fcc hafnium by rev-vdW-DF2 => average volume per atom 21.9 Å3/atom [expt.: Hf (P63/mmc): volume 22.35 Å³/atom (diffraction)]
In4B4As3P5 in Pmm2, #25 by PET-MAD-S 1.6 (machine-learned potential) => average volume per atom 18.7 Å3/atom
magnesium iron iridium carbide (Mg2FeIr5C2) in P4/mbm, #127 by DFT-PBE => average volume per atom 12.9 Å3/atom
ruthenium iridium oxide (RuIrO4) in P2_1/c, #14, -4.5% (001) biaxial strain by DFT-PBEsol => average volume per atom 9.1 Å3/atom
WSe2 (tungsten diselenide) in Pnma, #62 by DFT (LDA) => average volume per atom 20.2 Å3/atom [expt.: WSe2 (P63/mmc): volume 20.26 Å³/atom (diffraction)]
HgZnSTe in P3m1, #156, at p = 3 GPa by Stillinger-Weber (force field) => average volume per atom 25.1 Å3/atom
HfSe2 (hafnium diselenide) in Pa-3, #205 by PET-OMAD-S+D3(BJ) (machine-learned potential) => average volume per atom 22.5 Å3/atom
ZnSiN2 in P-6m2 by rev-vdW-DF2 => average volume per atom 11.7 Å3/atom